Simulation summary

When Ga substituting for Al (next to 9 Al and 3 Mo) in MoAl5 (R-3c) (1 in 40) is calculated with r2SCAN+rVV10, the density of states within about 0.4 eV of the Fermi level is 0.242 states/eV per atom. We ran LDA on the point defect Al_Zn (next to 4 Ir and 4 Zn) in TaIrZn2 (F-43m) (1 out of 16) (remark: doubtful) and found that its net spin moment of the cell is 0.004 μB and its largest spin moment on one atom is 0.000 μB. When the neutral point defect Pt_Ge (site 1 of 3) in Ti4Pt4Ge3Si (Cm) (supercell size: 36 atoms) is calculated with PBEsol (remark: doubtful: the moment doesn't fit the electron count, so bands are partly filled on this k-mesh), the net spin moment of the cell is 0.635 μB and the largest spin moment on one atom is 0.093 μB. We ran PBEsol on Hf4Nb3C7 (C2/m) and found that its volume is 12 Å³/atom. When the neutral point defect Te_Cd (site 2 of 4) in Cd4Zn4Se7Te (Pm) (32-atom host supercell, chemical potentials taken from the elemental phases) is calculated with PBEsol, the formation energy is 2.7 eV. When Se substituting for Te in ScPd5Te (P4/mmm) (1 in 4) is calculated with r2SCAN, the substitution energy is 0.2 eV. When Mg3PtAl3Ge2 (P-62m) is calculated with r2SCAN, the lattice constant a is 6.744 Å and the lattice constant c is 4.000 Å. When the neutral point defect V_Br in HfBr2I2 (P2/c) (supercell size: 30 atoms) is calculated with PBEsol, the net spin moment of the cell is 1 μB and the largest spin moment on one atom is 0.547 μB. We ran PBEsol on a (010)-oriented B3NPAs surface (Cm) (t_film = 8.9 Å) and found that its surface energy is -0.1 J/m2. When a sheet of PbO (P63mc) (1 layer) is calculated with LDA, the electron affinity is 2.6 eV. We ran PBEsol on a (001)-oriented zirconium titanate surface (C2/m) (t_film = 14.4 Å) and found that its electron affinity is 3.6 eV. When Ti3TaN (Pm-3m) is calculated with r2SCAN-L, the density of states within about 0.4 eV of the Fermi level is 0.646 states/eV per atom. When the neutral point defect Zn_Ru in RuPtZnAl (F-43m) (32-atom host supercell, chemical potentials taken from the elemental phases) is calculated with HSE06 (remark: doubtful: it includes the strain energy of another functional's geometry), the formation energy is 0.5 eV. We ran LDA on W2Mo4C5Si (P3m1) and found that its density of states within about 0.4 eV of the Fermi level is 0.347 states/eV per atom. We ran optB88-vdW on the neutral point defect V_Cr (6-fold site) in CuCr5Se8 (I-4m2) (28-atom host supercell, chemical potentials taken from the elemental phases) (remark: doubtful: it includes the strain energy of another functional's geometry) and found that its formation energy is 2.3 eV. When the point defect B_Ga in chalcopyrite silver thiogallate (I-42d) (1 out of 8) is calculated with HSE06, the substitution energy is 1.5 eV. When a (11-20)-oriented BaMgAuAg surface (R3m) (t_film = 4.7 Å) is calculated with PBEsol, the surface energy is 0.7 J/m2. When CuInSSe (I212121) is calculated with HSE06, the calculated widest gap near the Fermi level is 1.059 eV and the calculated gap between filled and empty levels is 1.059 eV. Measurements on CuInSSe (I-42d) find a band gap of 1.25 eV (powder, diffuse reflectance). We ran BEEF-vdW on a (11-20)-oriented Ir2CoZn surface (R3m) (t_film = 8.1 Å) and found that its work function is 4.7 eV. We ran r2SCAN on MgRhPdZn (F-43m) and found that its density of states within about 0.2 eV of the Fermi level is 0.294 states/eV per atom and its mean Fermi velocity is 6.938 10⁵ m/s. When the point defect S_O (site 1 of 2) in Mg2ScNbO6 (R3) (1 out of 24) is calculated with PBEsol, the substitution energy is 4.4 eV. When a free-standing 2D crystal of scandium(III) selenide (R-3m) (2-layer) is calculated with TASK, the ionization potential is 6.9 eV. When In2Ga3As2Sb3 (Imm2) is calculated with PBEsol, the shear modulus (Hill average) is 27.53 GPa, the Young's modulus (Hill average) is 70.30 GPa, the Poisson's ratio (Hill average) is 0.277, the Vickers hardness (empirical estimate) is 4.157 GPa, the longitudinal speed of sound in a polycrystal is 4.000 km/s and the transverse speed of sound in a polycrystal is 2.221 km/s. We ran SOGGA on the neutral point defect O_i in NaZr2TiF11 (C2/m) (30-atom host supercell, chemical potentials taken from the elemental phases) (remark: doubtful: it includes the strain energy of another functional's geometry) and found that its formation energy is -5.1 eV.